Computed values

When monoclinic Eu1 K1 P1 Se4 in P2₁/m is calculated with HSE06+D3 (remark: in its own antiferromagnetic order), the magnetization M is 0.00 μB per atom.
We ran r2SCAN0 on cubic U-Al compound UAl₃ in Pm-3m (remark: in its own antiferromagnetic order) and found that its magnetization M is 0.00 μB per atom.
In the lab, GdNi (Cmcm) shows a saturation moment per atom of 3.6 μB (orthorhombic CrB type, earlier magnetization measurement). We ran vdW-DF3-opt2 on orthorhombic Gd-Ni compound GdNi in Cmcm (remark: in its own antiferromagnetic order) and found that its magnetization M is 0.00 μB per atom.
We ran optB88-vdW on δ-TiH₂ and found that its magnetization M is 0.00 μB per atom.
We ran PBE on monoclinic CuF₂ (remark: in its own antiferromagnetic order) and found that its magnetization M is 0.00 μB per atom.
We ran r2SCAN+D4 on SrFe2As2 in I4/mmm (remark: in its own antiferromagnetic order) and found that its magnetization M is 0.00 μB per atom.
When tetragonal FeTe is calculated with LDA (remark: in its own antiferromagnetic order), the magnetization M is 0.00 μB per atom.
When TaMn2 in P63/mmc is calculated with r2SCAN+D4 (remark: in its own antiferromagnetic order), the magnetization M is 0.00 μB per atom.
When monoclinic Na₇Co₂O₆ (sodium cobalt oxide) in C2/c is calculated with PBEsol (remark: in its own antiferromagnetic order), the magnetization M is 0.00 μB per atom.
Measurements on Ni2MnSn (Fm-3m) find a saturation moment per atom of 1.01 μB (L21). We ran rVV10 on full-Heusler Ni₂MnSn and found that its magnetization M is 1.00 μB per atom.
When triclinic CuSO₄·5H₂O in P-1 is calculated with r2SCAN0, the magnetization M is 0.05 μB per atom.
Experiment gives GdPd3 (Pm-3m) a saturation moment per atom of 1.75 μB (cubic AuCu3 type, 1.8 K, isothermal magnetisation). When cubic Gd-Pd compound GdPd₃ in Pm-3m is calculated with AM05 (remark: in its own antiferromagnetic order), the magnetization M is 0.00 μB per atom.
When brownmillerite Sr₂Co₂O₅ in Ima2 is calculated with PBE0 (remark: in its own antiferromagnetic order), the magnetization M is 0.00 μB per atom.
When δ-MoN in P6₃mc is calculated with B3LYP, the magnetization M is 0.00 μB per atom.
When MnNiSb (F-43m) is measured, the saturation moment per atom is 1.317 μB (half-Heusler, MgAgAs-type C1b, single crystal, 2 K, SQUID-VSM magnetometry). We ran r2SCAN on half-Heusler MnNiSb and found that its magnetization M is 1.35 μB per atom.
We ran SCAN on cubic perovskite KMnF3 in Pm-3m (remark: in its own antiferromagnetic order) and found that its magnetization M is 0.00 μB per atom.